Compound  Symmetry  Case  Theory  Remark  Result  measured
β-cobalt monoaluminide  -  -0.5% (001) biaxial strain  PBE  -  electronic density of states near the Fermi level (within about 0.2 eV) 0.437 states/eV per atom; mean Fermi speed 3.147 10⁵ m/s; total energy per atom referenced to zero strain 0.613 meV/atom; mean biaxial stress (tension positive) -1.531 GPa  -
VMnAl2B2  #38  under biaxial strain of +2% in the (001) plane, other dimensions fixed  PBEsol  -  electronic density of states near the Fermi level (within about 0.2 eV) 0.400 states/eV per atom; spin polarization around the Fermi energy 18.05 %; maximum site-projected spin moment 1.130 μ_B; mean biaxial stress (tension positive) 7.678 GPa  -
RhPt2Ni  #156  keeping the RhCo2Ni lattice  r2SCAN  -  electronic density of states near the Fermi level (within about 0.2 eV) 1.178 states/eV per atom; mean Fermi speed 3.698 10⁵ m/s; spin polarization around the Fermi energy -26.50 %; maximum site-projected spin moment 0.888 μ_B  -
Hf3Zr2N5  Immm  -3% uniaxial strain along [010]  PBEsol  -  electronic density of states near the Fermi level (within about 0.2 eV) 0.287 states/eV per atom; total energy per atom referenced to zero strain 21.14 meV/atom; uniaxial stress σ (positive in tension) -20.94 GPa  -
Au2In3Sn  R3m  +1.5% uniaxial strain along [1-100]  WC  -  electronic density of states near the Fermi level (within about 0.2 eV) 0.357 states/eV per atom  -
cubic Laves phase ScNi2  -  -  PBE  -  electronic density of states near the Fermi level (within about 0.2 eV) 0.762 states/eV per atom  -
Nb3TiN4  #187  -  PBE  -  electronic density of states near the Fermi level (within about 0.2 eV) 0.350 states/eV per atom  -
SbTaAs2Cl2  #156  pressurized to 2 GPa  LDA  -  electronic density of states near the Fermi level (within about 0.2 eV) 0.763 states/eV per atom  -
Bi2RuFeO6  #146  -3% uniaxial deformation along [0001]  LDA  -  electronic density of states near the Fermi level (within about 0.2 eV) 0.772 states/eV per atom; spin polarization around the Fermi energy 11.80 %; maximum site-projected spin moment 3.510 μ_B  -
MoReTe4  #187  -  LDA  -  electronic density of states near the Fermi level (within about 0.2 eV) 0.619 states/eV per atom; maximum site-projected spin moment 0.000 μ_B  -
MgLa6Al  P4/mmm  +3% uniaxial strain along [001]  PBE  -  electronic density of states near the Fermi level (within about 0.2 eV) 1.318 states/eV per atom  -
Co4InBi  P-6m2  -  r2SCAN  -  electronic density of states near the Fermi level (within about 0.2 eV) 1.151 states/eV per atom; spin polarization around the Fermi energy -76.14 %; maximum site-projected spin moment 1.848 μ_B  -
SnPtSe4  #10  keeping the SnPtS4 lattice  rev-vdW-DF2  -  electronic density of states near the Fermi level (within about 0.2 eV) 0.092 states/eV per atom  -
neodymium monotelluride (NdTe)  #225  -  LDA  -  electronic density of states near the Fermi level (within about 0.2 eV) 8.369 states/eV per atom; mean Fermi speed 0.287 10⁵ m/s; spin polarization around the Fermi energy 98.41 %; maximum site-projected spin moment 3.960 μ_B  ordered moment 1.1 μB (cubic, for Nd, 4.2 K)
rock-salt HfC  Fm-3m  +1% uniaxial strain along [001]  TPSS  -  electronic density of states near the Fermi level (within about 0.2 eV) 0.142 states/eV per atom; total energy per atom referenced to zero strain 1.803 meV/atom; uniaxial stress σ (positive in tension) 4.771 GPa  -
Ge2Mn2O5  #164  -  LDA  -  electronic density of states near the Fermi level (within about 0.2 eV) 0.469 states/eV per atom; spin polarization around the Fermi energy -68.39 %; maximum site-projected spin moment 2.506 μ_B  -
La2Pd3IrSi4  #99  -  PBE  -  electronic density of states near the Fermi level (within about 0.2 eV) 0.556 states/eV per atom  -
NiAs-type molybdenum mononitride  #194  -0.5% (0001) biaxial strain  PBEsol  -  electronic density of states near the Fermi level (within about 0.2 eV) 0.456 states/eV per atom; mean Fermi speed 7.105 10⁵ m/s; total energy per atom referenced to zero strain 1.103 meV/atom; mean biaxial stress (tension positive) -3.471 GPa  -
MnAg  #166  -  r2SCAN  not the ground state  electronic density of states near the Fermi level (within about 0.2 eV) 0.331 states/eV per atom; mean Fermi speed 7.502 10⁵ m/s; spin polarization around the Fermi energy -15.53 %; maximum site-projected spin moment 3.926 μ_B  -
ruthenium tetraboride (RuB4)  #58  keeping the FeB4 lattice  WC  -  electronic density of states near the Fermi level (within about 0.2 eV) 0.236 states/eV per atom  -
ordered TiGa0.5Al0.5  #65  -  PBEsol  -  electronic density of states near the Fermi level (within about 0.2 eV) 0.863 states/eV per atom; mean Fermi speed 3.204 10⁵ m/s  -
NaCl-type tungsten mononitride  -  -  PBE  -  electronic density of states near the Fermi level (within about 0.2 eV) 0.658 states/eV per atom; E − E(WC-type) 399.1 meV/atom  -
SrFeO2  #123  +1.6% (001) biaxial strain  WC  -  electronic density of states near the Fermi level (within about 0.2 eV) 0.490 states/eV per atom; mean Fermi speed 3.350 10⁵ m/s; spin polarization around the Fermi energy -66.12 %; maximum site-projected spin moment 2.746 μ_B; total energy per atom referenced to zero strain 6.031 meV/atom; mean biaxial stress (tension positive) 4.082 GPa  unstrained SrFeO2 (P4/mmm): ordered moment 3.6 μB (for Fe, 10 K, neutron powder diffraction)
Ta4MoC5  #166  -  WC  -  electronic density of states near the Fermi level (within about 0.2 eV) 0.361 states/eV per atom  -
Pt5Ni3  #35  +1% (100) biaxial strain  LDA  -  electronic density of states near the Fermi level (within about 0.2 eV) 1.832 states/eV per atom; spin polarization around the Fermi energy -42.91 %; maximum site-projected spin moment 0.745 μ_B  -
FePtNi2  #51  -1.2% uniaxial deformation along [100]  PBEsol  -  electronic density of states near the Fermi level (within about 0.2 eV) 0.805 states/eV per atom; spin polarization around the Fermi energy -57.06 %; maximum site-projected spin moment 2.952 μ_B; total energy per atom referenced to zero strain 1.625 meV/atom; uniaxial stress σ (positive in tension) -3.697 GPa  -
elemental bismuth (Bi)  #229  -  PBE  -  electronic density of states near the Fermi level (within about 0.2 eV) 0.662 states/eV per atom; mean Fermi speed 13.69 10⁵ m/s  -
Sr2TiBiO6  #123  -  TPSS  doubtful  electronic density of states near the Fermi level (within about 0.2 eV) 0.066 states/eV per atom  -
ordered Hf0.25Ti0.75  #44  +2.4% [100] uniaxial strain, lateral dimensions fixed  PBEsol  -  electronic density of states near the Fermi level (within about 0.2 eV) 1.112 states/eV per atom; mean Fermi speed 2.567 10⁵ m/s; total energy per atom referenced to zero strain 5.425 meV/atom; uniaxial stress σ (positive in tension) 3.747 GPa  -
CsAgF3  #140  +1.6% (001) biaxial strain  PBEsol  -  electronic density of states near the Fermi level (within about 0.2 eV) 0.217 states/eV per atom; total energy per atom referenced to zero strain 1.146 meV/atom; mean biaxial stress (tension positive) 0.706 GPa  -
beta-dimolybdenum nitride  -  -  PBEsol  -  electronic density of states near the Fermi level (within about 0.2 eV) 0.689 states/eV per atom  -
Ti3Mo3Ga4  #38  -  PBE  -  electronic density of states near the Fermi level (within about 0.2 eV) 0.422 states/eV per atom  -